DFT results

Calculations on a sheet of orthorhombic germanium selenide (3-layer-thick film) with GLLB-SC (remark: doubtful) yield a harmonic mean of the directional hole effective masses of 0.254 m_0. Calculations on orthorhombic Sc2Se3 (scandium(III) selenide) (Pnma) with SevenNet-l3i5 (machine-learned potential) yield an atomic volume of 21 Å³ per atom. Calculations on hexagonal BAs (boron arsenide) (P6_3/mmc) with rev-vdW-DF2 (remark: doubtful) yield a lattice constant c of 7.358 Å. With PET-OMAD-S (machine-learned potential), we obtain for the (11-20) surface of trigonal Zn4S3Se (P3m1) (film thickness 9.5 Å) a surface energy γ of 0.4 J/m2. Calculations on antifluorite potassium hexabromoplatinate(IV) with DFT-PBE yield an atomic volume of 33 Å³ per atom. When it is measured, the volume is 30.80 Å³/atom (diffraction). Calculations on a sheet of W2MoTeS3Se2 with revTPSS yield a harmonic mean of the directional hole effective masses of 0.557 m_0 and an E_mix (reference: W2MoS4Se2 and W2MoTe4Se2 sheets of the same type) of 3.848 meV/atom. Calculations on a Zn-on-Ga substitution (Zn_Ga) (site 2 of 2) in monoclinic GaAl2N3 (Cm) (1 out of 6) with DFT-PBE yield a unit cell dimension a of 11.58 Å, a length of lattice vector b of 3.155 Å, a lattice constant c of 7.500 Å, an average distance from the dopant site to its 4 nearest neighbors of 2.026 Å and a relative change in volume per atom of 0.331 %. Calculations on the (110) surface of orthorhombic Ti3CoPd2Ge3 (Amm2) (film thickness 7.1 Å) with DFT-r2SCAN yield a work function Φ of 4.2 eV. Calculations on a neutral Sn vacancy defect (Vac_Sn) in monoclinic Ag3Cu3AlSn (Pm) (32-atom supercell) with r²SCAN+SOC yield a DOS within ~0.4 eV of EF of 0.293 states/eV per atom. Calculations on a neutral Sb vacancy defect (Vac_Sb) in orthorhombic K2SbNbO6 (Pmm2) (40-atom supercell) with DFT-r2SCAN (remark: doubtful) yield a net spin magnetisation per cell of 5 Bohr magnetons. Calculations on a sheet of rhombohedral WSSe (R3m) (3-layer-thick film) with DFT (LDA) (remark: doubtful) yield a CBM depth below vacuum of 3.6 eV. With r²SCAN+D3(BJ), we obtain for a sheet of beta-magnesium chloride (2-layer-thick film) a CBM depth below vacuum of 1.8 eV.